Calculated properties

Calculations on a sheet of Mn2SnS6 (C2/m) (1 layer) with r2SCAN+rVV10 yield an E_f of -0.70 eV/atom. In experiments on MgTe (P63mc), the volume is 33.00 Å³/atom (diffraction). With HSE06, we obtain for MgTe (magnesium telluride) (P4_2/mnm, #136) an atomic volume of 35.2 Å³/atom. Calculations on the Ga2PBi (110) surface (I-42d, #122) (8.3 Å thick film) with HISS yield a theoretical energy band gap of 1.51 eV. Calculations on a neutral silicon vacancy (V_Si) (site 7 of 8) in TiPt4Pd3Si8 (titanium platinum palladium silicide) (Pm, #6) (periodic cell with 32 atoms) with r2SCAN yield an average DOS within approximately ±0.4 eV of the Fermi level of 0.362 states/eV per atom. Calculations on a neutral manganese vacancy (V_Mn) (4-fold site) in cubic Mn7CdO12 (40-atom supercell, elemental reference states) with PBEsol yield an energy of formation of 2.74 eV. Calculations on Rb2OsCl4Br2 (I4/mmm, #139) with PBEsol yield an atomic volume of 27.8 Å³/atom. Calculations on the (110) surface of RhPtGe (rhodium platinum germanide) (F-43m, #216) (10.1 Å thick film) with r2SCAN+SOC yield a vacuum work function of 4.89 eV. With TM, we obtain for a neutral phosphorus vacancy (V_P) (next to 2 Os and 2 P) in α-OsP4 (periodic cell with 30 atoms) a theoretical highest occupied to lowest unoccupied eigenvalue gap of 0.000 eV. With LDA, we obtain for ordered InP0.125As0.875 (R3m, #160) (remark: doubtful: it includes the strain energy of another functional's geometry) an E_f of -0.20 eV/atom. With r2SCAN, we obtain for a neutral native lanthanum interstitial (La_i) in LaY2Lu3O9 (lanthanum yttrium lutetium oxide) (Cm, #8) (30-atom supercell, elemental reference states) an energy of formation of 6.72 eV. Calculations on a tellurium substitutional on bromine (Te_Br) in ordered TlOCl0.5Br0.5 (Pmm2, #25) (sublattice concentration 1/4) with DD-RSH-CAM yield a theoretical widest band gap in the vicinity of the Fermi level of 1.875 eV, a theoretical highest occupied to lowest unoccupied eigenvalue gap of 1.875 eV, a M_tot per cell of 1 μ_B and a largest on-site spin moment of 0.706 μ_B. With r2SCAN+SOC, we obtain for a zinc substitutional on germanium (Zn_Ge) (4-fold site) in La2AgCu4Ge3 (lanthanum silver copper germanide) (P-4m2, #115) (sublattice concentration 1/12) (remark: doubtful: it includes the strain energy of another functional's geometry) a substitution energy of 0.50 eV. With PBEsol, we obtain for Sc4Ta2BC3 (P1, #1) an average DOS within approximately ±0.4 eV of the Fermi level of 0.480 states/eV per atom, a G_Hill of 99.15 GPa, a Hill Young's modulus E_H of 239.9 GPa, a maximum phonon frequency at Γ (simulation cell) of 686.0 cm⁻¹, an excess enthalpy over a mechanical mixture of C2/c Sc2TaC2 and C2/c Sc2TaB2 of -2.190 meV per atom and a ν_VRH of 0.210. With SevenNet-0 (machine-learned potential), we obtain for ordered In0.75Ga0.25Sb (Pm-3m, #221) a Debye temperature from elastic constants of 179.6 K. With MS-PBEl, we obtain for a neutral potassium vacancy (V_K) (next to 4 Se and 2 Te) in K3NbSe2Te2 (Fmm2, #42) (periodic cell with 32 atoms) a theoretical widest band gap in the vicinity of the Fermi level of 1.591 eV and a theoretical highest occupied to lowest unoccupied eigenvalue gap of 0.000 eV. Calculations on VZn2CdGa3 intermetallic (C2/m, #12) with GAM yield an E_f of -0.05 eV/atom.